Calculated properties

optPBE-vdW predicts that Ca2Pd3Si (R-3m) (+2% biaxial strain in the (11-20) plane) has a V/N of 19.2 Å³ per atom.
SevenNet-l3i5 (machine-learned potential) predicts that Li3LuBr6 (R3) has a V/N of 26.3 Å³ per atom.
DFT (PBEsol) gives SnSi7C8 (P-4m2) an elastic Debye temperature θD of 962.2 K.
PET-MAD-S 1.6 (machine-learned potential) predicts that Ba3Sr5Ge16 (Pm) (remark: without LO-TO splitting) has an ω_max(Γ) of 289 cm-1.
PET-MAD-S 1.6 (machine-learned potential) predicts that VMoN2 (Pnnm) (remark: without LO-TO splitting) has an ω_max(Γ) of 607 cm-1.
DFT (r2SCAN) predicts that La2YLuO6 (P21/c) has an average electron effective mass of 2.23 mₑ.
DFT (r2SCAN) predicts that FeB-type HfSi (Pnma) (+2.25% shear strain between [010] and [100]) has an average nearest-neighbor distance of 2.557 Å, a smallest first-neighbour distance of silicon of 2.442 Å and a maximum first-shell bond length around silicon of 2.877 Å.
r²SCAN+SOC gives Zr6C2B (P-31m) (on the lattice of Zr6C2N) a N(E) within ~0.2 eV of EF of 0.671 states/eV per atom.
DFT (r2SCAN) predicts that Ti2Pt2GeSi (P-4m2) (-2.4% biaxial strain in the (001) plane) has a V/N of 16.9 Å³ per atom.
rev-vdW-DF2 gives Cd2Hg2ZnS5 (Cm) (remark: doubtful: it includes the strain energy of another functional's geometry) an enthalpy of formation of -0.52 eV per atom.
SCAN+rVV10 gives moganite (SiO2) (+0.5% biaxial strain in the (010) plane) a V/N of 12.3 Å³ per atom. In the lab, unstrained SiO2 (C2/c) shows a volume of 12.67 Å³/atom (298 K, diffraction).
optB88-vdW gives MgSiAs2 (Cm) (remark: doubtful: it includes the strain energy of another functional's geometry) an enthalpy of formation of -0.28 eV per atom.
DFT (PBEsol) gives BeCu2SiTe4 (I-4) a V/N of 24.5 Å³ per atom.
hybrid DFT (HSE06) gives Ta5Pt (Cmmm) a V/N of 17.4 Å³ per atom.
revTPSS gives Ta3NbPd8 (C2/m) a N(E) within ~0.4 eV of EF of 0.606 states/eV per atom.
PET-OMAD-S (machine-learned potential) gives NbMoSi2C4 (P3m1) (at 4 GPa) a frequency of the lowest Γ-point optical mode (negative values denote imaginary frequencies) of 71.59 cm-1.
DFT (r2SCAN) gives CuCrSe2 (R3m) a unit-cell parameter a of 3.725 Å, a unit cell dimension c of 19.07 Å, a calculated density of 5.947 g/cm^3 and an average nearest-neighbor distance of 2.406 Å. Measurements on it find a = 3.677, c = 19.38 Å (X-ray powder diffraction).
LAK predicts that Fe3Al (Fm-3m) (+1.2% biaxial strain in the (111) plane) has a V/N of 13.1 Å³ per atom.
rVV10 predicts that TiMoTe4 (P-6m2) (remark: without LO-TO splitting) has an ω_max(Γ) of 269 cm-1.
r²SCAN+SOC gives Ca2Cu2PAs (P-6m2) (+1.6% uniaxial strain along [1-100]) an elastic strain energy of 2.410 meV per atom and an applied uniaxial stress (σ > 0 for tension) of 2.569 GPa.
DFT (r2SCAN) predicts that SrMgZn2H4F4 (Cmmm) has a V/N of 12.0 Å³ per atom.
MS-PBEl predicts that Mg4Sb2O (I4/mmm) has an enthalpy of formation of -0.97 eV per atom.
HSEsol predicts that TiNb2Ru3 (P4/mmm) has a N(E) within ~0.2 eV of EF of 0.860 states/eV per atom.
DFT-LDA predicts that Hf4CuGa (I422) (on the lattice of Ta4CuGa) has a N(E) within ~0.2 eV of EF of 1.050 states/eV per atom.